Relaxed structures from a DFT study of GaN (P63mc) with Ca on 6.25% of the Ga sites (2.7×10²¹ cm⁻³); periodic array of neutral dopants, at the undoped r2SCAN lattice

They can include metastable forms, forms that only their symmetry keeps from distorting, and reference structures, such as a clean host or a free molecule. Many lattices were held, and may come from another functional.

A doped cell (CaGa15N16, net moment 1 μB), relaxed in r2SCAN on the undoped crystal's lattice:
{"group": "P3m1", "cell": {"a": 6.368, "c": 10.369}, "sites": [["Ca", "1b", "1/3", "2/3", 0.5031], ["Ga", "1a", 0, 0, 0.2512], ["Ga", "1a", 0, 0, 0.7504], ["Ga", "1b", "1/3", "2/3", 0.0018], ["Ga", "3d", 0.3312, 0.1656, 0.0009], ["Ga", "3d", 0.3339, 0.167, 0.499], ["Ga", "3d", 0.5001, 0.0001, 0.2456], ["Ga", "3d", 0.503, 0.006, 0.7559], ["N", "1a", 0, 0, 0.0643], ["N", "1a", 0, 0, 0.5611], ["N", "1b", "1/3", "2/3", 0.2897], ["N", "1b", "1/3", "2/3", 0.8098], ["N", "3d", 0.3291, 0.1646, 0.8149], ["N", "3d", 0.3344, 0.1672, 0.3114], ["N", "3d", 0.5014, 0.0028, 0.058], ["N", "3d", 0.5194, 0.0388, 0.5724]]}
